1. V$_{2}$SnO$_{6}$ (P$\bar{3}$1m, #162): DFT-r2SCAN volume 10.4 Å³ per atom
2. BiPt$_{2}$Y$_{3}$Pr$_{2}$ (I$\bar{4}$2m, #121): DFT-PBEsol volume 26.6 Å³ per atom
3. Na11Nb4O16 (C2/m): DFT-r2SCAN volume 12.6 Å³ per atom
4. AlPO$_{4}$ (P$\bar{4}$2$_{1}$c, #114): DFT-r2SCAN volume 20.3 Å³ per atom; vs experiment: AlPO4 (P3221): volume = 12.88 Å³/atom (298 K, diffraction)
5. CaSmSi2 (Pmmn): DFT-r2SCAN volume 23.4 Å³ per atom
6. In$_{7}$TlP$_{8}$S$_{32}$ (P2, #3): HSE06+D3 volume 23.1 Å³ per atom
7. PbAl$_{3}$Au$_{2}$ (P$\bar{3}$m1, #164): DFT-PBEsol volume 20.6 Å³ per atom
8. Be4PaN4 (P4/nbm): DFT-r2SCAN volume 9.1 Å³ per atom
9. OsRe$_{2}$Zr$_{3}$Si$_{2}$B (Amm2, #38): DFT-r2SCAN volume 15.1 Å³ per atom
10. Hf$_{2}$Si$_{2}$SbSe (P4/nmm, #129): DFT-r2SCAN volume 18.9 Å³ per atom
11. Sn$_{2}$Ta$_{5}$C$_{4}$ (R$\bar{3}$m, #166): DFT-r2SCAN volume 13.8 Å³ per atom
12. Ca16Si3Sb2Te7 (Pm): r2SCAN+rVV10 volume 31.3 Å³ per atom